At the HSE06 level, the (100) surface of SrRh2As2 (I4/mmm) (4.0 Å film) shows a near-Fermi-level density of states (DOS, window half-width ≈ 0.2 eV) of 0.887 states/eV per atom.
At the PBEsol level, a (100) surface slab of SnInPd2Sr (thickness ≈ 9 Å, indices referred to the ordered cell) shows a near-Fermi-level density of states (DOS, window half-width ≈ 0.2 eV) of 0.586 states/eV per atom.
According to SOGGA, the (110) AlMoWTi surface (F-43m) (8.8-Å-thick slab) has a near-Fermi-level density of states (DOS, window half-width ≈ 0.2 eV) of 0.745 states/eV per atom.
According to r2SCAN, a (100) surface slab of AlZn2Cu5 (t_film ≈ 7 Å, surface ∥ parent {110}_tet) (remark: doubtful) has a near-Fermi-level density of states (DOS, window half-width ≈ 0.2 eV) of 0.372 states/eV per atom.
According to r2SCAN, the (010) In2AgNi surface (Imm2) (8.6-Å-thick slab) (remark: doubtful: the cells may differ in a second way, such as a distortion that only some of them made, so their differences needn't come from the stated change) has a near-Fermi-level density of states (DOS, window half-width ≈ 0.2 eV) of 0.503 states/eV per atom.
According to r2SCAN, the (110) surface of Ti2NbIn (Fm-3m) (6.9 Å film) has a near-Fermi-level density of states (DOS, window half-width ≈ 0.2 eV) of 1.384 states/eV per atom.
At the BEEF-vdW level, PdRhTi4 (P4/mmm) shows a near-Fermi-level density of states (DOS, window half-width ≈ 0.2 eV) of 0.715 states/eV per atom.
According to PBEsol, the (110) AgPd2W surface (P4/mmm) (5.9-Å-thick slab) has a near-Fermi-level density of states (DOS, window half-width ≈ 0.2 eV) of 0.516 states/eV per atom.
According to HSE06, the (10-10) Cu4Ti3Ge2 surface (P-62m) (21.2-Å-thick slab) has a near-Fermi-level density of states (DOS, window half-width ≈ 0.2 eV) of 0.342 states/eV per atom.
At the TASK level, Ga2CrSb2 (Ibam) shows a near-Fermi-level density of states (DOS, window half-width ≈ 0.2 eV) of 0.280 states/eV per atom, a spin polarization near the Fermi level of 8.78 % and a maximum spin magnetic moment on a single atom of 3.396 μ_B. When Ga2CrSb2 (orthorhombic Iba2) is measured, the ordered moment is 1.5 μB (ceramic, for Cr, SQUID magnetometry).
At the PBEsol level, the (100) surface of PuSbTe (P4/nmm) (4.3 Å film) shows a near-Fermi-level density of states (DOS, window half-width ≈ 0.2 eV) of 3.642 states/eV per atom, a spin polarization near the Fermi level of 94.73 % and a maximum spin magnetic moment on a single atom of 4.919 μ_B.
At the HSE06 level, the (010) Ti5NbC6 surface (C2/m) (13.8-Å-thick slab) shows a near-Fermi-level density of states (DOS, window half-width ≈ 0.2 eV) of 0.206 states/eV per atom.
At the LDA level, the (100) Rh3GeBi2 surface (Cmc2_1) (11.6-Å-thick slab) shows a near-Fermi-level density of states (DOS, window half-width ≈ 0.2 eV) of 0.701 states/eV per atom.
According to PBEsol, SnPd5 (R32) has a near-Fermi-level density of states (DOS, window half-width ≈ 0.2 eV) of 0.634 states/eV per atom, a G_VRH of 51.45 GPa, an E_Hill of 141.5 GPa, an elastic constant C11 of 271.3 GPa, an elastic constant C12 of 167.4 GPa and an elastic constant C13 of 131.8 GPa.
At the r²SCAN+rVV10 level, Mn2ZnGa (Fm-3m) shows a near-Fermi-level density of states (DOS, window half-width ≈ 0.2 eV) of 0.445 states/eV per atom, a ⟨vF⟩ of 5.243 10⁵ m/s, a spin polarization near the Fermi level of -34.64 % and a maximum spin magnetic moment on a single atom of 3.686 μ_B.
According to LDA, Ga2Zn2Ca2Sr (R-3m) has a near-Fermi-level density of states (DOS, window half-width ≈ 0.2 eV) of 0.349 states/eV per atom.
According to LDA, the (100) Zn2CuAg surface (I-4m2) (3.7-Å-thick slab) (remark: doubtful) has a near-Fermi-level density of states (DOS, window half-width ≈ 0.2 eV) of 0.457 states/eV per atom.
At the r2SCAN level, the (311) surface of L12 Pt3Ag (Pm-3m) (5.9 Å film) shows a near-Fermi-level density of states (DOS, window half-width ≈ 0.2 eV) of 1.058 states/eV per atom.
At the r2SCAN level, Rh5V4 (I4/mmm) shows a near-Fermi-level density of states (DOS, window half-width ≈ 0.2 eV) of 1.150 states/eV per atom.
At the mBEEF level, the (100) IrTi2 surface (I4/mmm) (7.6-Å-thick slab) shows a near-Fermi-level density of states (DOS, window half-width ≈ 0.2 eV) of 0.952 states/eV per atom.
At the LDA level, the (10-10) Ni5Ir surface (P-62m) (11.3-Å-thick slab) shows a near-Fermi-level density of states (DOS, window half-width ≈ 0.2 eV) of 1.787 states/eV per atom, a spin polarization near the Fermi level of -41.67 % and a maximum spin magnetic moment on a single atom of 0.728 μ_B.
According to PBEsol, the (001) TiZrSi surface (I4/mmm) (14.7-Å-thick slab) has a near-Fermi-level density of states (DOS, window half-width ≈ 0.2 eV) of 1.145 states/eV per atom.
According to HSE06+D3(BJ), a sheet of VSn2Se6 (R-3) (2 layers) (remark: not the ground state; doubtful) has a near-Fermi-level density of states (DOS, window half-width ≈ 0.2 eV) of 0.215 states/eV per atom.
According to r2SCAN, the (001) CuCo8 surface (I4/mmm) (7.0-Å-thick slab) has a near-Fermi-level density of states (DOS, window half-width ≈ 0.2 eV) of 0.750 states/eV per atom, a spin polarization near the Fermi level of -64.19 % and a maximum spin magnetic moment on a single atom of 2.045 μ_B.
At the PBEsol level, FeTi3N (Cmcm) shows a near-Fermi-level density of states (DOS, window half-width ≈ 0.2 eV) of 0.781 states/eV per atom, a G_VRH of 103.6 GPa, an E_Hill of 266.0 GPa, a VRH Poisson's ratio of 0.284, a longitudinal wave velocity of the polycrystalline aggregate of 7.704 km/s and a speed of sound (shear waves, polycrystal) of 4.234 km/s.
At the PBEsol level, the (11-20) Cu4Ag2Ni surface (R3m) (4.0-Å-thick slab) (remark: doubtful) shows a near-Fermi-level density of states (DOS, window half-width ≈ 0.2 eV) of 0.512 states/eV per atom and a spin polarization near the Fermi level of -36.78 %.
According to HSE12s, the (10-10) Ni3Pt2Co surface (P-3m1) (9.1-Å-thick slab) has a near-Fermi-level density of states (DOS, window half-width ≈ 0.2 eV) of 0.280 states/eV per atom and a spin polarization near the Fermi level of -0.72 %.
At the MS1 level, Ni4Ti (I4/m) shows a near-Fermi-level density of states (DOS, window half-width ≈ 0.2 eV) of 1.275 states/eV per atom.
At the HSE06 level, Zr5C2N3 (I4/mmm) shows a near-Fermi-level density of states (DOS, window half-width ≈ 0.2 eV) of 0.220 states/eV per atom.
According to r²SCAN+rVV10, the (10-11) Ni6Ta7 surface (R-3m) (12.5-Å-thick slab) has a near-Fermi-level density of states (DOS, window half-width ≈ 0.2 eV) of 1.002 states/eV per atom.
According to PBEsol, the (001) SnV surface (I4/mmm) (22.3-Å-thick slab) has a near-Fermi-level density of states (DOS, window half-width ≈ 0.2 eV) of 0.659 states/eV per atom.
At the r2SCAN level, GaIrZr4 (I422) shows a near-Fermi-level density of states (DOS, window half-width ≈ 0.2 eV) of 0.822 states/eV per atom.